DFT results

Compound	Space group	Case	Functional	Volume [Å³ per atom]	expt.
LaMnRhO4	P21/c	-	r2SCAN+U	12	-
Cu₃Sr	P3̄	-	r²SCAN	22	-
Au₆Sb	R3̄	NSP calculation	r2SCAN+rVV10	18	-
XeBr₂	Cmce	NSP calculation	r2SCAN+rVV10	36	-
ZrGa₂CdO₆	C2/c	-	r²SCAN	12	-
NbHf₂Co₂N₅	P1	-	r²SCAN	11	-
Zn3CoTaN4	P-42m	-	r²SCAN	12	-
ZrMg₂O₃	P2₁/m	-	r²SCAN	11	-
Fe₂Bi₂O₅	Ima2	-	r2SCAN+U+rVV10	15	-
Fe₂TaAs₃	Pmn2₁	-	r2SCAN+rVV10	15	-
CoBiBa₂O₅	Ama2	-	r2SCAN+U	16	-
ZnHg₂O₃	Pc	-	r2SCAN+rVV10	14	-
pentlandite-type Co₉Se₈	-	-	r²SCAN	17	-
AuAgCF₆	P6₃mc	-	r2SCAN+rVV10	16	-
Ni₄Ca₅NaO₁₂	C2	-	r2SCAN+U	11	-
Ag2Ta2Se5	P21/c	-	r2SCAN+rVV10	23	-
Ni₈Sr₃B₈	C2/m	-	r²SCAN	14	-
BiZnNa	P4/nmm	-	r²SCAN	26	-
BaLaCuF7	P1	-	r²SCAN	14	-
Ti₅Ge	P2₁/m	-	r²SCAN	16	-
HBO₂	Cc	-	r2SCAN+rVV10	7	HBO2 (P21/c): volume 8.88 Å³/atom (diffraction)
Mn2Au3Sb3	P1	-	r2SCAN+rVV10	22	-
Cr₂PoTe₂	C2/c	-	r²SCAN	27	-
KMgCoFe3O8	P3	-	HSE	12	-
ZrPdF₈	P1̄	-	r2SCAN+rVV10	13	-
AgRu₂Ge	P6₃/mmc	-	r²SCAN	15	-
SiO₂	I4̄2d	-	PBE0	18	SiO2 (P3121): volume 12.56 Å³/atom (diffraction)
In₅Tl₆AuCs₈	R3̄c	-	r2SCAN+rVV10	43	-
GaTiMn₂	Fm3̄m	-	r²SCAN	14	-
L12 AlNi₃	-	-	r²SCAN	11	-
Fe₂Sr₃O₅F₂	I4/mmm	-	HSE	13	-
PtGa2	P4/n	-	r²SCAN	17	PtGa2 (Fm-3m): volume 17.21 Å³/atom (diffraction)